Calculated properties

TiZrSi2O8 in I-4m2; PBE; computed direct gap E_g,dir: 2.566 eV
2H-GaAs; LDA (VWN); computed direct gap E_g,dir: 0.273 eV; vs measured: GaAs (sphalerite, F-43m): band gap = 1.43 eV (at Γ)
Hf3Zr2S3Se7 in P3m1, -1.5% biaxial strain in the (0001) plane; r2SCAN+D3(BJ); computed direct gap E_g,dir: 1.244 eV
AlIn3SbP3 in R3m, on the lattice of AlIn3SbAs3; PBEsol (remark: doubtful: the gap is so narrow that the bands may be crossed or inverted); computed direct gap E_g,dir: 0.106 eV
Y2MgSe4 in P3m1, under 1.5 GPa; PBEsol; computed direct gap E_g,dir: 0.636 eV
TiGe in P63mc, fixed SnGe cell; HSE06; computed direct gap E_g,dir: 1.182 eV
GaN in P63/mmc; HSE06@PBE; computed direct gap E_g,dir: 2.425 eV; vs measured: GaN (2H, P63mc): band gap = 3.39 eV (300 K)
gamma-Mg2SiO4; HSE06; computed direct gap E_g,dir: 6.921 eV; vs measured: Mg2SiO4 (forsterite, Pnma): optical gap = 7.5 eV (single crystal, onset of absorption, possibly excitonic, band gap may be higher, optical transmission)
MgZn3O4 in I-42m, +1.5% biaxial strain in the (100) plane; HSE06@PBE; computed direct gap E_g,dir: 2.915 eV; vs measured: MgZn3O4 (alloy, P63mc): band gap = 3.83 eV (film, optical absorption)
α-Al2O3 in R-3c, (0001) plane strained biaxially by -3.6%, remaining dimensions unchanged; HSE06@PBE; computed direct gap E_g,dir: 8.683 eV; vs measured: unstrained Al2O3 (R-3c): band gap = 8.8 eV
antifluorite Na2S in Fm-3m, under biaxial strain of +0.5% in the (001) plane; GW (G0W0 from PBE); computed direct gap E_g,dir: 4.132 eV
GaAl2As3 in P3m1; r²SCAN; computed direct gap E_g,dir: 1.536 eV
TiSnS4 in P-3m1, (0001) plane strained biaxially by +2.4%, remaining dimensions unchanged; GW (G0W0 from PBE); computed direct gap E_g,dir: 1.483 eV
ordered Mg0.2Zn0.8O in P63mc; HSE06@PBE; computed direct gap E_g,dir: 2.885 eV; vs measured: Mg0.2Zn0.8O (wurtzite, P63mc): band gap = 3.58 eV (film, 300 K, UV-Vis transmittance and reflectance)
BAlAsBi in R3m, fixed BAlAsSb cell; MS2; computed direct gap E_g,dir: 0.878 eV
TiO2 in Fm-3m, fixed ZrO2 cell; PBEsol; computed direct gap E_g,dir: 1.475 eV; vs measured: unstrained TiO2 (anatase, I41/amd): smallest direct gap = 3.5 eV
FePI in Pmn21, +2% strain along the [010] axis, no transverse cell relaxation; HSE06; computed direct gap E_g,dir: 1.345 eV
ordered MoSe0.5Te1.5 in P3m1; PBEsol; computed direct gap E_g,dir: 0.925 eV
cubic perovskite AgNbO3; PBE; computed direct gap E_g,dir: 1.637 eV; vs measured: AgNbO3 (Pbcm): band gap = 2.8 eV (polycrystal, UV-vis absorption)
ordered Ga0.75Al0.25As in Cm, under biaxial strain of -0.5% in the (001) plane; PBE; computed direct gap E_g,dir: 0.834 eV; vs measured: Ga0.75Al0.25As (alloy, F-43m): band gap = 1.81 eV (film, 300 K, direct, reflectivity)
CaHgOS in P63mc; HSE06@PBE; computed direct gap E_g,dir: 1.769 eV
In3Al3PAs5 in Cm, -4.5% strain along the [001] axis, no transverse cell relaxation; LDA; computed direct gap E_g,dir: 0.655 eV
SrLa2P2Cl2 in Cc; HSE06@PBE; computed direct gap E_g,dir: 1.921 eV
ordered Mg0.75Hg0.25Se in Pm, fixed Cd3HgSe4 cell; HSE06+D3(BJ); computed direct gap E_g,dir: 1.992 eV